At the DFT-r2SCAN level, Hf2MoTl (space group Cmmm, #65) shows a volume of 20 Å³/atom.
According to DFT (LDA), YGaAl3N5 (space group Imm2, #44) ((100)-plane biaxial strain: +0.5%) has a volume of 12 Å³/atom.
At the MACE-MPA-0 (machine-learned potential) level, alpha-cristobalite SiO2 (space group P41212, #92) ((001)-plane biaxial strain: +0.5%) shows a volume of 16 Å³/atom. When unstrained SiO2 (P41212) is measured, the volume is 14.27 Å³/atom (296 K, diffraction).
According to DFT-PBEsol, MgAgSn (space group F-43m, #216) has a volume of 22 Å³/atom.